First-principles data

| Formula | Space group | Case | lab value | Theory | Volume per atom [A^3/atom] |
|---|---|---|---|---|---|
| monoclinic Co3Pt2Ni3 | Pm | +1.5% uniaxial strain parallel to [010] | - | DFT (PBEsol) | 12 |
| cubic Ag | Im-3m | - | Ag (Fm-3m): volume 17.06 Å³/atom (diffraction) | DFT-LDA | 16 |
| trigonal Hg6SeTe5 | P3m1 | - | - | DFT-LDA | 33 |
| tetragonal ordered Zr0.5Hf0.5N | P4/mmm | - | - | DFT (r2SCAN) | 12 |
| monoclinic ScGaAl2N4 | Pm | - | - | MACE-MPA-0 (machine-learned potential) | 12 |
| Y4P3F3 | P2/m | - | - | SevenNet-0 (machine-learned potential) | 22 |
| carobbiite (KF) | - | - | volume 19.11 Å³/atom (diffraction) | optB88-vdW | 19 |
| cubic ordered Na0.75Li0.25Br | P-43m | - | - | PW91 | 33 |
| tetragonal CaSnPb2 | P4/mmm | - | - | PET-OMAD-S (machine-learned potential) | 28 |
| rutile-type RhO2 | - | - | - | PET-MAD-S 1.6 (machine-learned potential) | 10 |
| tetragonal LaIrGe3 | I4mm | - | - | MACE-MPA-0 (machine-learned potential) | 20 |
| Ga2Al3As5 | I-4m2 | +1.6% biaxial strain in the (001) plane | - | CHGNet 0.3.0 (machine-learned potential) | 24 |
| MnP-type ZrTe | Pnma | - | volume 24.20 Å³/atom (293 K, diffraction) | DFT (PBE) | 25 |
| La2Ag4AlGa | R-3m | - | - | DFT (PBE) | 23 |
| GaAlO3 | R-3 | - | - | DFT (PBEsol) | 9 |
| orthorhombic Al3P2As | Imm2 | +1.6% (001) biaxial strain | - | DFT-LDA | 21 |
| rhombohedral Cu4CrF7 | R3m | - | - | PBE+U | 15 |
| Sr6CN2Te | P4/mmm | - | - | SevenNet-0 (machine-learned potential) | 27 |
| rhombohedral NaAsNI | R3m | - | - | PET-MAD-S 1.6 (machine-learned potential) | 20 |
| WMoN2 | P-6m2 | P-6m2 order with 6% unlike pairs | - | PET-OMAD-S (machine-learned potential) | 10 |
| MnP-type NiSi | - | - | volume 12.15 Å³/atom (diffraction) | DFT (PBEsol) | 12 |
| rhombohedral AuGaOTe | R3m | at 2 GPa | - | DFT-LDA | 17 |
| cubic FeNi2O4 | Fd-3m | +1% (001) biaxial strain | - | MACE-MPA-0 (machine-learned potential) | 11 |
| monoclinic ScYAl4N6 | Cm | - | - | PET-OMat-S (machine-learned potential) | 12 |